Calculations on ZrTaC2 (R-3m) with DFT (PBEsol) yield a volume of 11.8 Å³/atom. With DFT (PBEsol), we obtain for the (010) surface of CuBiS2 (Pnma) (7.8 Å film) a surface energy of 0.38 J/m2. With r2SCAN meta-GGA, we obtain for Ta at the Nb position (TaNb) (site 2 of 2) in NbMoN2 (P3m1) (1 out of 8) a substitution energy of 0.18 eV. Calculations on a neutral vacancy on the Cu sublattice (VCu) in AgCuGa2Se4 (I-4) (pure-element reservoirs, 32-atom supercell) with BLYP (remark: doubtful: it includes the strain energy of another functional's geometry) yield a formation energy of -0.24 eV. Calculations on a neutral vacancy on the Be sublattice (VBe) in bromellite (BeO) (36-atom supercell) with DFT-LDA yield a net spin moment of the cell of 2 μB and a largest spin moment on one atom of 0.385 μB. With PET-OMAD-S (machine-learned potential), we obtain for As at the Si position (AsSi) (12-fold site) in TiSi2 (C2/c) (1 out of 20) a substitution energy of 0.46 eV. With PBE+D3(BJ), we obtain for a nanosheet of MoSSe (Cm) (N = 2 layers) a cleavage energy of 0.56 J/m2. Calculations on the (110) surface of AlTaO4 (I41md) (t_film = 6.9 Å) with DFT (PBE) yield a mean distance to the nearest neighbour of 1.884 Å, a distance between the film's outermost nuclei of 6.553 Å and a shortest distance between two atoms of 1.859 Å. Calculations on the (010) surface of TaNbP2 (Pc) (14.1 Å film) with DFT (PBEsol) yield a mean distance to the nearest neighbour of 2.474 Å, a distance between the film's outermost nuclei of 13.09 Å and a shortest distance between two atoms of 2.361 Å. With DFT (PBEsol), we obtain for the (10-10) surface of Nb2CN (R-3m) (t_film = 4.5 Å) a surface energy of 3.05 J/m2. Calculations on the (101) surface of PtS-type PtO (t_film = 8.0 Å) with r2SCAN meta-GGA yield a work function of 5.52 eV. Experiment gives the (001) surface of NaBr (Fm-3m) a surface energy of 0.178 J/m² ((001) face, extrapolated to 0 K, cleavage or contact angle). Calculations on the (001) surface of NaCl-type NaBr (t_film = 11.8 Å) with r2SCAN meta-GGA (remark: doubtful: it includes the strain energy of another functional's geometry) yield a surface energy of 0.17 J/m2. Calculations on the (11-20) surface of InAl2P2As (P3m1) (6.0 Å film) with DFT (PBEsol) yield an electron affinity of 5.01 eV. Calculations on a nanosheet of SnGeSb4Te2Se6 with DFT (PBEsol) yield a formation energy of -0.21 eV/atom. With DFT (PBE), we obtain for ZrTaNbMo3C6 (Pm) (remark: doubtful: it includes the strain energy of another functional's geometry) an energy of mixing from ZrTa2Mo3C6 and ZrNb2Mo3C6 in the P2/m structure of -0.393 meV/atom. With DFT (PBEsol), we obtain for HfTiO4 (C2/m) a volume of 12.6 Å³/atom. Calculations on Hg at the Ga position (HgGa) in GaAl3P3As (Pmm2) (1 out of 4) with DFT (PBE) yield a substitution energy of 2.03 eV. Measurements on CeCu2Ge2 (I4/mmm) find a = 4.17, c = 10.21 Å (X-ray powder diffraction at room temperature). Calculations on CeCu2Ge2 (I4/mmm) with DFT (PBEsol) yield a lattice constant a of 4.104 Å and a lattice constant c of 10.00 Å. Calculations on the (001) surface of HfGa2-type TiAl2 (t_film = 18.1 Å) with r2SCAN meta-GGA (remark: doubtful: it includes the strain energy of another functional's geometry) yield a surface energy of 1.71 J/m2. Calculations on a nanosheet of SnSb2Te4 (R-3m) (thickness 1 layer) with DFT (PBEsol) yield an electron affinity of 4.37 eV. As measured, undoped SiC (24-layer polytype, R3m) has a band gap of 2.73 eV (optical). Calculations on Al at the Si position (AlSi) (site 8 of 8) in 24R-SiC (with 4.17% aluminum) with DFT (PBE) yield a theoretical widest gap near the Fermi level of 1.584 eV and a theoretical gap between filled and empty levels of 0.000 eV. With r2SCAN+D3(BJ), we obtain for Ge substituting for Sb in paraelectric SbSI (Pnma) (1 in 8) a net spin moment of the cell of 0.999 μB and a largest spin moment on one atom of 0.223 μB. In the lab, WS2 (single layer, P63/mmc) shows a hole mass of 0.39 m_e (monolayer, film, 300 K, parabolic fit of ARPES bands). Calculations on WS2 (P63/mmc) with DFT-LDA yield a hole mass (harmonic mean over directions) of 0.630 m_e. With DFT (PBE), we obtain for Ti3MoSi8 (C222) a density of states within about 0.4 eV of the Fermi level of 0.316 states/eV per atom. Calculations on the (100) surface of pyrite PdSe2 (t_film = 9.3 Å) with DFT (PBE) yield a density of states within about 0.2 eV of the Fermi level of 0.406 states/eV per atom. Calculations on a (110) film of ScInN2 (about 9 Å thick ({100} on the underlying cubic axes), with Ga for the outermost Sc) with DFT (PBEsol) yield a theoretical band gap of 0.00 eV. With r2SCAN+rVV10, we obtain for Nb substituting for Cr in WCr2P3 (P-6m2) (1 in 8) a substitution energy of -0.81 eV. Calculations on a neutral vacancy on the Si sublattice (VSi) in SiC7 (P-42m) (biaxially strained by +0.8% in the (001) plane, supercell of 32 atoms, carbon-rich) with DFT (PBE) yield a formation energy of 7.83 eV. Experimentally, SiO2 (amorphous) has an ionisation energy of 9.4 eV. Calculations on the (100) surface of SiO2 (P21) (t_film = 8.7 Å) with HSE06@PBE yield an ionization energy of 9.64 eV. Calculations on the (11-20) surface of CuPt-ordered In2PAs (t_film = 8.4 Å) with rSCAN yield an electron affinity of 4.01 eV. Calculations on As substituting for Se (next to 1 Mg and 3 Zn) in MgZnSe2 (P3m1) (1 in 18) with PBE+D3(BJ) (remark: doubtful: the moment doesn't fit the electron count, so bands are partly filled on this k-mesh) yield a net spin moment of the cell of 0.510 μB and a largest spin moment on one atom of 0.240 μB. Calculations on Cu substituting for Co in Fe2CoPd (P4/mmm) (12.5% Cu) with DFT (PBE) yield a lattice constant a of 2.733 Å, a lattice constant c of 6.830 Å, a mean distance from the doped site to its 12 nearest neighbours of 2.579 Å and a change in volume per atom of 0.216 %.